DFT results

ZnTiO3 (Cmc21) was studied in HISS, where its computed E$_{g}$ equals 4.81 eV. Measurements on ZnTiO3 (R-3) find a band gap of 3.1 eV.
BiNaTe$_{2}$ (R3m) was studied in r2SCAN meta-GGA, where its crystallographic density D$_{x}$ equals 5.987 g/cm^3, its mean nearest-neighbour distance equals 3.190 Å, its lattice parameter a equals 4.448 Å, its lattice parameter c equals 23.66 Å and its mean bond length between the Na site and its 6 nearest neighbours equals 3.326 Å.
Within DFT (PBEsol), CaSeTeY (R3m) is found to have a bulk resistivity at room temperature of 35.0 uOhm cm.
Within PET-MAD-S 1.6 (machine-learned potential), ordered InP$_{0.4}$Sb$_{0.6}$ (R3m) is found to have an atomic volume of 31.1 Å3/atom.
Ge$_{2}$N$_{4}$Sn (Imma) (+0.5% biaxial strain parallel to (010)) was studied in HSE06 hybrid DFT, where its computed smallest valence-to-conduction band gap at the same k-point equals 2.009 eV.
CNNbZr (R3m) was studied in r2SCAN meta-GGA, where its lattice parameter a equals 3.210 Å, its lattice parameter c equals 15.79 Å, its crystallographic density D$_{x}$ equals 7.433 g/cm^3 and its mean nearest-neighbour distance equals 2.249 Å.
GaMgPt$_{2}$ (P4/mmm) was studied in TM, where its DOS near E$_{F}$ (about ±0.2 eV) equals 0.258 states/eV per atom and its average v$_{F}$ equals 8.355 10⁵ m/s.
Within mTASK, CaMgN$_{4}$Sr$_{2}$Zn$_{2}$ (Amm2) is found to have an average electron effective mass of 0.37 mₑ.
Within DFT-LDA, PtS$_{6}$SeTe (Cm) (remark: doubtful: it includes the strain energy of another functional's geometry) is found to have a Te$_{2}$PtS$_{6}$–Se$_{2}$PtS$_{6}$ mixing energy (C2/m endmembers as reference) of 10.83 meV atom⁻¹.
Within AM05, GeLa$_{3}$ (Pm$\bar{3}$m) is found to have an atomic volume of 27.8 Å3/atom.
Mg$_{2}$O$_{4}$Ti (Imma) was studied in DFT (PBEsol) (remark: without LO-TO splitting), where its top zone-centre optical mode equals 799 cm⁻¹. Experiment gives Mg2O4Ti (alloy, Fd-3m) a highest zone-centre phonon of 728 cm⁻¹ (Raman spectroscopy).
Within GFN1-xTB (tight binding), N$_{5}$Ti$_{4}$ (I4/m) (remark: without LO-TO splitting) is found to have a top zone-centre optical mode of 461 cm⁻¹.
Ge$_{2}$Mo$_{3}$SiTi$_{3}$ (P$\bar{6}$2m) (+2% uniaxial strain parallel to [0001]) was studied in HSE06 hybrid DFT, where its computed E$_{g}$ equals 0.00 eV.
Within DFT-LDA, AlSiTe (R$\bar{3}$m) (remark: doubtful: it includes the strain energy of another functional's geometry) is found to have a formation enthalpy of -0.21 eV atom⁻¹.
Within WC+SOC, RuTaTi$_{2}$ (P4/mmm) is found to have a DOS near E$_{F}$ (about ±0.2 eV) of 0.887 states/eV per atom and an average v$_{F}$ of 3.717 10⁵ m/s.
Within HSE06 hybrid DFT, SnTaV (Imma) is found to have a DOS near E$_{F}$ (about ±0.2 eV) of 0.375 states/eV per atom.